First-principles data

Crystal, Symmetry, Case, Functional, Atomic volume [Å^3/atom], measured
BaAu2InSn, I-4m2, -, optB86b-vdW, 26.2, -
SrCa3Te2S2, Cmmm, -, r2SCAN, 29.2, -
purple plague (AuAl2), -, -1.5% biaxial strain in the (111) plane, optB86b-vdW, 18.0, unstrained AuAl2 (Fm-3m): volume 18.00 Å³/atom (diffraction)
Pb4SSe2Te, R3m, -, AM05, 38.4, -
SrCdO2, P3121, -, WC, 17.8, -
RuRh3, Cmmm, -, PET-MAD-S 1.6 (machine-learned potential), 13.6, -
RbCsZn2P2, P-3m1, -, HSE06, 27.7, -
Ta2NbRu, P4/mmm, -, PET-OMAD-S (machine-learned potential), 16.4, -
K2CrO2, P-3m1, -, PBEsol+U, 19.0, -
In2Bi2Se5, P-3m1, -, r2SCAN+D3(BJ), 27.0, -
half-Heusler YPdSb, F-43m, -, PBEsol, 23.0, -
WMoRuNi, Pmmm, -, PET-OMat-S (machine-learned potential), 14.0, -
TiZn, P4/nmm, -, HISS, 15.5, -
SrH2PbO2BrCl, Cm, +3% uniaxial strain along [100], r2SCAN, 19.0, -
RhSn2, Fm-3m, -, HSE06, 21.1, RhSn2 (I4/mcm): volume 19.25 Å³/atom (diffraction)
Ta4Cu3, P6/mmm, -, HSEsol, 14.9, -